We ran CHGNet 0.3.0 (machine-learned potential) on Ga2AlAs3 (Imm2) (-1.6% biaxial strain in the (001) plane) (remark: without LO-TO splitting) and found that its highest zone-center phonon frequency is 203 cm⁻¹.
When NbRu2Ti (Fm-3m) is calculated with DFT-PBEsol (remark: without LO-TO splitting), the highest zone-center phonon frequency is 216 cm⁻¹.
We ran DFT-PBEsol on TiSi (Cmmm) (remark: without LO-TO splitting) and found that its highest zone-center phonon frequency is 365 cm⁻¹.
When α-cristobalite SiO2 (P4_12_12) is calculated with Vashishta (force field) (remark: without LO-TO splitting), the highest zone-center phonon frequency is 593 cm⁻¹. Experimentally, it has a highest zone-centre phonon of 1196 cm⁻¹ (powder, infrared spectroscopy).
We ran MACE-MPA-0+D3(BJ) (machine-learned potential) on chalcopyrite AgInSe2 (I-42d) (remark: without LO-TO splitting) and found that its highest zone-center phonon frequency is 204 cm⁻¹. As measured, it has a highest zone-centre phonon of 219 cm⁻¹ (single crystal, polarised far-infrared reflectivity at room temperature).
We ran DFT (LDA) on wurtzite ZnS (P6_3mc) (remark: without LO-TO splitting) and found that its highest zone-center phonon frequency is 351 cm⁻¹. Measurements on ZnS (F-43m) find a highest zone-centre phonon of 278 cm⁻¹ (at 16 K, by Raman scattering).
When In2AlAs3 (I-4m2) is calculated with MACE-MPA-0 (machine-learned potential) (remark: without LO-TO splitting), the highest zone-center phonon frequency is 319 cm⁻¹.
When Mg3SbBi (P3m1) (biaxial ε_∥ = -0.8%, (0001) plane) is calculated with MACE-MPA-0 (machine-learned potential) (remark: without LO-TO splitting), the highest zone-center phonon frequency is 225 cm⁻¹.
We ran GFN1-xTB (tight binding) on ZrNi6Si6 (P6/mmm) (remark: without LO-TO splitting) and found that its highest zone-center phonon frequency is 454 cm⁻¹.
When ordered Cd0.5Zn0.5O (R3m) (biaxial ε_∥ = +2%, (0001) plane) is calculated with PET-OMat-S (machine-learned potential) (remark: without LO-TO splitting), the highest zone-center phonon frequency is 500 cm⁻¹.
We ran PET-OMAD-S (machine-learned potential) on ordered W0.5Mo0.5O3 (P4/mmm) (remark: without LO-TO splitting) and found that its highest zone-center phonon frequency is 974 cm⁻¹.
When ordered SnS0.5Te0.5 (P4/mmm) (pressure: 2 GPa) is calculated with MACE-MPA-0 (machine-learned potential) (remark: without LO-TO splitting), the highest zone-center phonon frequency is 126 cm⁻¹.
When AlInN2 (P4/mmm) is calculated with DFT-PBE (remark: without LO-TO splitting), the highest zone-center phonon frequency is 613 cm⁻¹.
We ran DFT-PBE on Si (remark: without LO-TO splitting) and found that its highest zone-center phonon frequency is 502 cm⁻¹. When it is measured, the highest zone-centre phonon is 520.4 cm⁻¹ (diamond cubic, Raman spectroscopy).
We ran DFT (LDA) on SnMoS2Se2 (P-6m2) (biaxial ε_∥ = +3%, (0001) plane) (remark: without LO-TO splitting) and found that its highest zone-center phonon frequency is 347 cm⁻¹.
When MoSSe (P-6m2) is calculated with PBE+D3(BJ) (remark: without LO-TO splitting), the highest zone-center phonon frequency is 455 cm⁻¹. In the lab, MoSSe (P3m1) shows a highest zone-centre phonon of 442 cm⁻¹ (film, 1 layer, 10 K, Raman).
We ran MACE-MPA-0 (machine-learned potential) on RuCoPtAg (Pmmm) (remark: without LO-TO splitting) and found that its highest zone-center phonon frequency is 209 cm⁻¹.
We ran PET-OMat-S+D3(BJ) (machine-learned potential) on ordered AlSe0.5S0.5 (P6_3mc) (remark: without LO-TO splitting) and found that its highest zone-center phonon frequency is 474 cm⁻¹.
When ilmenite NaSbO3 is calculated with PET-OMAD-S (machine-learned potential) (remark: without LO-TO splitting), the highest zone-center phonon frequency is 624 cm⁻¹.
When L12 MnPt3 (Pm-3m) is calculated with MACE-MPA-0 (machine-learned potential) (remark: without LO-TO splitting), the highest zone-center phonon frequency is 188 cm⁻¹.
We ran PET-OMat-S (machine-learned potential) on Ge5SiN8 (R-3m) (remark: without LO-TO splitting) and found that its highest zone-center phonon frequency is 808 cm⁻¹.
We ran DFT (LDA) on TiS2 (P-3m1) (remark: without LO-TO splitting) and found that its highest zone-center phonon frequency is 389 cm⁻¹.
We ran SevenNet-l3i5 (machine-learned potential) on WGeNi (I4mm) (remark: without LO-TO splitting) and found that its highest zone-center phonon frequency is 250 cm⁻¹.
When Sr2PdWO6 (Fm-3m) is calculated with PET-OMat-S (machine-learned potential) (remark: without LO-TO splitting), the highest zone-center phonon frequency is 819 cm⁻¹.